CuSr₂SiI in P6₃/mmc
functional: r²SCAN+rVV10
formation energy: -0.94 eV per atom

wurtzite InAs in P63mc
functional: QSGW with the vertex
band gap by QSGW with the vertex: 0.56 eV
least direct gap by QSGW with the vertex: 0.56 eV
measured: InAs (wurtzite, P63mc): band gap 0.48 eV (nanostructure, 10 K, polarized photocurrent spectroscopy), band gap 0.44 eV (nanostructure, 300 K, polarized photocurrent spectroscopy)

Mg15Ni16PdO32 in I4/mmm
functional: r²SCAN+U
density: 5.38 g/cm³
energy above competing phases: 35 meV/atom

InZr3N2 in P63/mmc, (10-10) surface
functional: DFT (r2SCAN)
surface energy: 1.57 J/m²